{"compound": "MoTc7As15Te", "space_group": "Pm", "method": "optB88-vdW", "ΔE_f [eV/atom]": -0.1}
{"compound": "VSb2I2", "space_group": "P-3m1", "system": "ion: I, by: vacancy, directions: 1", "method": "r2SCAN+rVV10 (on a learned potential's structures, which DFT didn't relax again where its forces were small, with any size correction from that potential's own relaxations)", "E_m(V_I) along the lowest-barrier path [eV]": 1.25}
{"compound": "NaGaGeO4", "space_group": "R3", "method": "r2SCAN", "density ρ [g/cm3]": 3.85, "energy relative to the most stable decomposition products [meV atom⁻¹]": 14, "cohesion energy [eV/atom]": 4.71}
{"compound": "(010) CaY3ZnGaSe8 surface", "space_group": "Pmn21", "method": "r2SCAN+rVV10", "ionization potential (IP) [eV]": 6.0}
{"compound": "LaAc2BiO4Te2", "space_group": "Cm", "method": "r2SCAN+rVV10", "volume per atom [A^3/atom]": 23}
{"compound": "Pb3SnO8", "space_group": "Immm", "method": "r2SCAN", "shear modulus [GPa]": 58, "E [GPa]": 154}
{"compound": "Cr19O48", "space_group": "P-1", "method": "r2SCAN+U", "density ρ [g/cm3]": 2.80, "energy relative to the most stable decomposition products [meV atom⁻¹]": 41}
{"compound": "LiSr4BiTe3", "space_group": "P-3m1", "method": "r2SCAN+rVV10", "volume per atom [A^3/atom]": 35}
{"compound": "C40 niobium disilicide", "space_group": "P6222", "system": "slab: large", "method": "r2SCAN", "remark": "−1.24 eV and −0.96 eV on other faces", "ΔE_N* (r2SCAN) [eV]": -1.93}
{"compound": "(011) Pd6Ge2Bi surface", "space_group": "Pnma", "method": "RPBE", "RPBE-calculated hydrogen adsorption energy ΔE_H* [eV]": -0.02}
{"compound": "CaCdIn4Se4S4", "space_group": "F-43m", "method": "r2SCAN+rVV10", "total magnetic moment per atom [μB per atom]": 0.0}
{"compound": "LiBa4B3N6", "space_group": "Im-3m", "method": "r2SCAN+rVV10", "K_0 [GPa]": 71}
{"compound": "zinc cyanamide", "space_group": "I-42d", "method": "HSE06", "theoretical direct gap E_g^dir [eV]": 4.50, "density ρ [g/cm3]": 5.77, "energy relative to the most stable decomposition products [meV atom⁻¹]": 376}
{"compound": "Mg12Sb6ON17", "space_group": "P1", "method": "r2SCANh", "total magnetic moment per atom [μB per atom]": 0.0}
{"compound": "Ra2ZrTaO6", "space_group": "Fm-3m", "method": "r2SCAN", "density ρ [g/cm3]": 9.25, "energy relative to the most stable decomposition products [meV atom⁻¹]": 23, "cohesion energy [eV/atom]": 6.65, "density of states at the Fermi energy [per eV per atom]": 0.21}
{"compound": "Ga8Al8GeSi3Sb8Te4", "space_group": "P222", "method": "G0W0 from r2SCAN (with r2SCAN's spin-orbit coupling added)", "minimum vertical band gap from one-shot GW with spin-orbit coupling [eV]": 1.43, "smallest vertical gap minus band gap by single-shot GW including spin-orbit effects [eV]": 0.00}
{"compound": "(100) AgScCl4 surface", "space_group": "Cmmm", "method": "r2SCAN", "ionization potential (IP) [eV]": 6.6}
{"compound": "BaBeO2", "space_group": "Cmce", "method": "r2SCAN+rVV10", "volume per atom [A^3/atom]": 13}
{"compound": "Bi2NiGeO6", "space_group": "R3", "method": "r2SCAN", "highest magnetic moment on any atom [μ_B]": 1.64, "volume magnetization μ_0M [T]": 0.00, "energy of the lowest non-ferromagnetic order relative to the ferromagnetic state [meV per magnetic atom]": -10}
{"compound": "(001) MnPd5Cd4 surface", "space_group": "P2/m", "method": "r2SCAN", "remark": "on the second side of (001), S next to Cd and Pd, H to Pd", "E_FS(H2S dissociation, adjacent fragments, r²SCAN) [eV]": -0.83}
{"compound": "LaMoO5", "space_group": "P-1", "method": "r2SCAN", "theoretical direct gap E_g^dir [eV]": 2.24}
{"compound": "(01-18) ZnAlAsS surface", "space_group": "R3m", "method": "r2SCAN", "surface energy [J m-2]": 0.7}
{"compound": "SrCa2Al2N4", "space_group": "Pnna", "method": "an estimate of Ce³⁺'s light (PBEsol ΔSCF and a learned potential's force constants, scaled to measurement)", "predicted energy of the 5d–4f luminescence of Ce³⁺ [eV]": 2.35}
{"compound": "(010) Li5AuO4 surface", "space_group": "C2/m", "method": "r2SCAN", "surface energy [J m-2]": 0.7}
{"compound": "MnFeCo", "space_group": "P21/m", "system": "(010) surface", "method": "r2SCAN", "surface energy [J m-2]": 2.3}
{"compound": "thallium niobate", "space_group": "P1", "method": "r2SCAN", "ΔE_f [eV/atom]": -2.3}
{"compound": "(10-119) Pr9In2As8 surface", "space_group": "R-3m", "method": "RPBE", "RPBE-calculated hydrogen adsorption energy ΔE_H* [eV]": -0.08}
{"compound": "Mg24Zn4PdV3O32", "space_group": "Immm", "method": "r2SCAN+U", "volume per atom [A^3/atom]": 10}
{"compound": "Gd2YAl3Si2O10N2", "space_group": "I41/a", "method": "r2SCAN", "remark": "the magnetic order is undecided", "total magnetic moment per atom [μB per atom]": 0.0}
{"compound": "Hf16Ni31InAl16", "space_group": "P-4m2", "method": "a learned potential, on a structure that the potential relaxed and DFT didn't", "mean atomic volume of the structure optimised with a machine-learned potential and not with DFT [A^3/atom]": 14.05, "formation energy from a machine-learning potential on its own relaxed structure without DFT relaxation [eV/atom]": -0.605, "energy relative to competing phases from a machine-learning potential, on a geometry optimized with the potential but not with DFT [meV atom⁻¹]": 39}
{"compound": "TiTa8N", "space_group": "P4/nmm", "method": "r2SCAN, with faces that a learned potential relaxed and DFT didn't", "E_form of a 5 nm particle from MLFF-relaxed slabs not re-relaxed in DFT [eV/atom]": 0.001}
{"compound": "As6S5", "space_group": "P1", "method": "r2SCAN+rVV10", "ΔE_f [eV/atom]": -0.1}